HSE06 run on ilmenite-type MgSnO3 (R-3) (remark: the crystal is unstable) finished: energy to give off O2 = 4.90 eV per molecule
r2SCAN run on BaCu9Si4 (I4/mcm) finished: mean energy of a set of vacancies = 0.55 eV
HSE06 run on Zn4SeS3 (R3m) finished: theoretical least direct gap = 2.78 eV, theoretical band gap with spin-orbit coupling = 2.65 eV
r2SCAN run on Fe2Zn5 intermetallic (P4/mbm) finished: largest atomic moment = 2.57 μB, magnetisation = 0.00 T, size of the spin polarisation at Fermi level = 0.00 %, lead of parallel spins over the best other order = -33 meV per magnetic atom
r2SCAN run on MgGa2SiN4 (I-42m) finished: electrons' distance to the next band at their edge = 0.73 eV, holes' least distance to the next band, among the states near their edge = 0.48 eV, hole mass in the lightest direction = 0.83 mₑ, hole mass in the heaviest direction = 1.65 mₑ, distance from the holes' edge to the other spin's = 0.00 eV, holes' distance to the next band at their edge = 0.66 eV
HSE06 run on Cu2MgSnTe4 (I-42m) finished: theoretical least direct gap = 0.89 eV, theoretical band gap with spin-orbit coupling = 0.67 eV
r2SCAN+rVV10 run on hafnium gallium carbide Hf4GaC2 (Cmcm) finished: shear modulus = 120 GPa, Young's modulus = 293 GPa
r2SCAN run on Ta31Bi intermetallic (Fm-3m), non-spin-polarized finished: theoretical band gap = 0.00 eV
r2SCAN+rVV10 run on silver indium telluride Ag2InTe3 (Cc) finished: net magnetic moment = 0.00 μB per atom
a fit to the RPA's screening (on r2SCAN's bands) run on gallium tin telluride Ga2SnTe (I-42d) finished: inverse range of the screening = 1.13 Å⁻¹
BEEF-vdW run on Cu3Sn intermetallic (Pmmn) finished: volume = 15.0 Å³ per atom [experiment: volume 14.05 Å³/atom (diffraction)]
r2SCAN run on FeB-type ZrGe finished: formation energy = -0.88 eV per atom